DFT results

Bi2SiO5 (space group Cmc21, orthorhombic), biaxial ε∥ = -0.5%, (100) plane by r2SCAN => static dielectric constant ε0 34.8 [measured: unstrained Bi2SiO5 (orthorhombic, Cmc21): static permittivity 30]
RhNaSe2 (space group R-3m, rhombohedral), at the lattice parameters of NaRhS2 by r2SCAN (remark: doubtful) => static dielectric constant ε0 13.5
BeZn3Te4 (space group P-43m), -0.75% biaxial strain in the (111) plane by r2SCAN => static dielectric constant ε0 9.9
InNaRb2Br4 (space group P2/m, monoclinic) by PBEsol => static dielectric constant ε0 9.5
Sr2HfPtO6 (space group C2/m), +3% biaxial strain in the (001) plane by PBEsol => static dielectric constant ε0 23.6
RhGaLi2O4 (space group P2/m, monoclinic) by r2SCAN => static dielectric constant ε0 17.4
PbCs2Cl2At2 (space group I4/mmm, tetragonal), +2% uniaxial strain parallel to [110] by PBEsol => static dielectric constant ε0 12.0
Zn3Mg2STe4 (space group R3m, rhombohedral) by r2SCAN => static dielectric constant ε0 9.1
N2H8AtCl (space group F-43m, cubic) by r2SCAN => static dielectric constant ε0 11.3
Zn2SrF6 (space group C2/m, monoclinic), biaxial ε∥ = +1.2%, (001) plane by r2SCAN => static dielectric constant ε0 7.6
K2AlInTe4 (space group I-42m) by r2SCAN => static dielectric constant ε0 9.7
ScAl3N4 (space group R3m) by r2SCAN+D3(BJ) => static dielectric constant ε0 9.4 [measured: Al0.75Sc0.25N (wurtzite, P63mc): static permittivity 12.5 (film, along c, impedance spectroscopy)]
K3BrCl2F6 (space group C2/m, monoclinic) by r2SCAN => static dielectric constant ε0 5.6
Pb2ScLiO6 (space group R3, rhombohedral), +0.8% uniaxial strain parallel to [11-20] by r2SCAN => static dielectric constant ε0 18.0
Ba3Sc2Cu2O5S2 (space group I4/mmm), -0.75% uniaxial strain along [001] by r2SCAN => static dielectric constant ε0 21.9
BaB2SiO6 (space group R-3, rhombohedral) by PBEsol => static dielectric constant ε0 9.8
YLaS3 (space group Cmcm, orthorhombic) by PBEsol (remark: doubtful) => static dielectric constant ε0 19.1
ScTlSe2 (space group P63/mmc) by PBEsol (remark: doubtful) => static dielectric constant ε0 27.4
NbLi3S3Te (space group R3m, rhombohedral), biaxially strained by +2% in the (0001) plane, cell otherwise fixed by r2SCAN => static dielectric constant ε0 4.3
BiRb2SbO4 (space group C2, monoclinic) by r2SCAN => static dielectric constant ε0 10.6
CdZn3SSe2Te (space group P1, triclinic), -0.8% uniaxial strain parallel to [001] by PBEsol (remark: doubtful) => static dielectric constant ε0 10.9
orthorhombic perovskite YLaO3, biaxial ε∥ = -1.2%, (001) plane by PBEsol => static dielectric constant ε0 49.9 [measured: YLaO3 (Pnma): static permittivity 29 (film, La2O3 and Y2O3 combined 1:1)]
Si2SO3 (space group C2, monoclinic) by r2SCAN+D3(BJ)-ATM => static dielectric constant ε0 4.8
AlCuSTe (space group Cc, monoclinic), biaxial ε∥ = +3%, (001) plane by PBEsol (remark: doubtful) => static dielectric constant ε0 11.0